Computed values

Ga₅InAs₂Sb₄ (P3m1) / PET-MAD-S 1.6 (machine-learned potential) / bulk modulus B: 52 GPa
MgZn (Pm-3m) / AM05 / calculated E_gap: 0.0 eV; vs lab value: MgZn (oP4 (AuCd type), Pmma): band gap 0 eV (a metal, no gap)
AuBr, two-dimensional (2D) nanosheet, +3% uniaxial strain in its plane, at right angles to a shortest lattice vector / PET-MAD-S 1.6 (machine-learned potential) / total energy per atom referenced to zero strain: 0.978 meV atom⁻¹ / in-plane uniaxial stress (+ tensile, − compressive): 0.170 N/m
GeBiSb₃Te₇ (P3m1), +1.5% biaxial strain in the (0001) plane / rev-vdW-DF2 / atomic volume: 32 Å3/atom
ordered TiSi₀.₇₅Ge₀.₂₅ (Fmmm) / PBE / electronic DOS in a window of about ±0.4 eV centered on the Fermi energy: 0.635 states/eV per atom
SnWSe₄ (P-6m2) / rev-vdW-DF2 / softest optical mode frequency at q = 0 (negative if unstable): 20.94 cm-1
W₃NbSe₈ (Imm2) / PBE (remark: doubtful) / electronic DOS in a window of about ±0.4 eV centered on the Fermi energy: 0.266 states/eV per atom
ordered Sn₀.₂₅Si₀.₇₅ (P-4m2) / HSE06@PBE / calculated E_gap: 0.7 eV
ZrWMo4N6 (P3m1), -1.5% uniaxial strain along [1-100] / PBEsol / electronic DOS in a window of about ±0.4 eV centered on the Fermi energy: 0.414 states/eV per atom / total energy per atom referenced to zero strain: 3.587 meV atom⁻¹ / uniaxial stress σ (positive in tension): -7.387 GPa
Ti2NbTa2C5 (R3m), -2% uniaxial strain along [1-100] / LDA / electronic DOS in a window of about ±0.2 eV centered on the Fermi energy: 0.292 states/eV per atom / total energy per atom referenced to zero strain: 6.817 meV atom⁻¹ / uniaxial stress σ (positive in tension): -10.77 GPa
WC-type NbN (P-6m2) / PBEsol / electronic DOS in a window of about ±0.2 eV centered on the Fermi energy: 0.118 states/eV per atom / isotropically averaged Drude plasma energy: 1.656 eV / intraband plasma frequency ωp (E ∥ ab): 1.764 eV / ρ × λ (directional average): 56.90 10⁻¹⁶ Ω m² / basal-plane resistivity scaling figure of merit (ρ0λ): 51.02 10⁻¹⁶ Ω m² / c-axis resistivity–mean free path product: 73.96 10⁻¹⁶ Ω m²; vs lab value: NbN (Fm-3m): plasma energy 7.17 eV (film, 295 K, Drude-Lorentz fit to published optical spectra), plasma energy 8.89 eV (film, Drude-Lorentz fit to a published dielectric function)
Sr2YRuO6 (R-3) / PBE / magnetization M: 0.3 Bohr magnetons per atom